[rev-vdW-DF2] HfGeTe4 (space group Cmc21, orthorhombic): net magnetization = 0.00 μB/atom
[r2SCAN] TaCu3 (space group Fm-3m): ΔEf = 0.11 eV per atom
[r2SCAN] Nb3N2 (space group R-3c, rhombohedral), (01-15) facet: E_vac − EF = 3.40 eV
[r2SCAN+rVV10] AgBiTe2 (space group R-3m, rhombohedral): ΔEf = -0.18 eV per atom
[r2SCAN, under hydrostatic pressure] Sr2ZnMoO6 (space group I4/m, tetragonal): bulk modulus K under hydrostatic loading = 148.9 GPa
[G0W0 from r2SCAN] Li2ZrN2 (space group P-3m1, trigonal), start: r²SCAN: minimum direct G0W0 band gap (r2SCAN starting point) = 3.68 eV, energy of the minimum direct gap above Eg in r²SCAN-based G₀W₀ = 0.74 eV
[r2SCAN+U] cryolite-type Na3CrF6: mass density = 3.21 g cm⁻³, energy above the lowest-energy combination of other phases = -40 meV per atom
[PBEsol+DMFT at 600 K, paramagnetic] TbCu(SO4)(OH)3 (space group Pnma, orthorhombic) (remark: 4f moments left out): highest DMFT-calculated instantaneous local moment along the quantization axis = 0.96 μ_B, long-time local moment from DMFT = 0.90 μ_B
[derived from DFT (r2SCAN)] OsSbTe (space group P21/c, monoclinic): band gap of the r2SCAN starting point for G0W0 = 0.96 eV
[r2SCAN] Sc3TaN4 (space group Pm-3m): mass density = 7.04 g cm⁻³, cohesive energy (E_coh) = 6.87 eV per atom, N(EF) = 0.195 per eV per atom
[r2SCAN] Mn3ZnN antiperovskite: mass density = 6.62 g cm⁻³, energy above the lowest-energy combination of other phases = -32 meV per atom, cohesive energy (E_coh) = 3.56 eV per atom, N(EF) = 0.37 per eV per atom
[HSE06] Li6Zr2O7 (space group C2/c, monoclinic): net magnetization = 0.00 μB/atom
[r2SCAN+rVV10] GaSiO3 (space group P-31m, trigonal): mass density = 4.27 g cm⁻³, energy above the lowest-energy combination of other phases = 43 meV per atom, cohesive energy (E_coh) = 5.79 eV per atom
[r2SCAN] Mg14InBi (space group P-6m2, hexagonal), (0001) facet: E_surf = 0.48 J/m²
[r2SCAN+U] Li2CrO4 (space group R-3, rhombohedral): B0 = 50 GPa
[derived from AFQMC on cohesion (with the RPA's size correction)] SrAl2O4 (space group C2): correlation part of the cohesive energy = 1.74 eV per atom
[QSGW] PbI2Cl2 (space group C2/c, monoclinic): Eg^dir (QSGW) = 3.54 eV
[r2SCAN] thortveitite-type Ca2As2O7 (space group C2/m, monoclinic): mass density = 3.59 g cm⁻³, energy above the lowest-energy combination of other phases = 9 meV per atom, cohesive energy (E_coh) = 4.98 eV per atom
[r2SCAN+rVV10] Hg2ZnS3 (space group Cmc21, orthorhombic), (310) facet: E_surf = 0.42 J/m²
[diffusion Monte Carlo on cohesion (with LDA's fixed nodes, against r2SCAN)] LiAlSi3O8 (space group P-1, triclinic): DMC correction to the cohesive energy = 0.04 eV per atom
[r2SCAN] Rb2Ba2O3 (space group R-3m, rhombohedral), (0001) facet: E_surf = 0.02 J/m²
[r2SCAN] full-Heusler Co2MnGe: highest magnetic moment on any atom = 3.17 μ_B, saturation magnetisation μ_0M_s = 1.27 T, absolute spin polarisation at the Fermi level = 80 %, energy gain of the FM state over the most stable alternative spin configuration = 150 meV per magnetic atom [experimental value: ordered moment = 3.25 μB (for Mn, XMCD), saturation magnetisation = 1.259 T (L21)]
[r2SCAN+rVV10] RbAsO2 (space group Pbcm, orthorhombic), (100) facet: E_surf = 0.16 J/m²
[r2SCAN] Ti5Si3 (space group P63/mcm, hexagonal), (10-11) facet: E_surf = 2.36 J/m²